Calculated properties

Task: estimate the PET-MAD-S 1.6 (machine-learned potential) result for PbMg$_7$Se$_6$Te$_2$ (Amm2) (+1.2% [001] uniaxial strain).
Answer: atomic volume 30 Å3/atom

Task: estimate the GFN1-xTB (tight binding) result for GeSi$_2$C$_3$ (P6$_3$mc) ((11-20)-plane biaxial strain: -1.6%).
Answer: atomic volume 11 Å3/atom

Task: estimate the PBEsol result for GeSi$_5$ (P3m1) (biaxially strained by +2.25% in the (0001) plane, cell otherwise fixed).
Answer: minimum optical phonon frequency ω$_{min}$ at the Γ point (imaginary modes negative) 81.48 cm^-1

Task: estimate the MACE-MPA-0+D3(BJ) (machine-learned potential) result for magnesium germanium nitride (P3m1) (remark: without LO-TO splitting).
Answer: highest phonon wavenumber at q = 0 (without LO–TO splitting) 805 cm^-1

Q: What does PBE give for ordered Sn$_{0.75}$Si$_{0.25}$O$_2$ (Pmmm) ((010)-plane biaxial strain: -2%)?
A: The average electron effective mass is 0.22 mₑ.

Task: estimate the LAK result for gallium(III) antimonide (F-43m) (keeping the InSb lattice) (remark: doubtful).
Answer: isotropic shear modulus μ (Hill approximation) 25.19 GPa, E$_{VRH}$ 54.06 GPa, elastic constant C$_{11}$ 48.41 GPa, elastic constant C$_{12}$ 7.46 GPa, elastic constant C$_{44}$ 28.93 GPa and VRH Poisson's ratio 0.073
In experiments on unstrained GaSb (phase not stated), the shear modulus is 34.2 GPa (isotropic average). In experiments on unstrained GaSb (sphalerite, F-43m), the Young's modulus is 76 GPa. In experiments on unstrained GaSb (zincblende, F-43m), the Poisson's ratio is 0.31.

Task: estimate the PBEsol result for NaCl-type silver monofluoride.
Answer: atomic volume 15 Å3/atom
In experiments on AgF (Fm-3m), the volume is 14.89 Å³/atom (diffraction).

Q: What does PBEsol give for cesium magnesium tribromide (P6$_3$/mmc) (keeping the CsCdBr$_3$ lattice) (remark: without LO-TO splitting)?
A: The highest phonon wavenumber at q = 0 (without LO–TO splitting) is 308 cm^-1.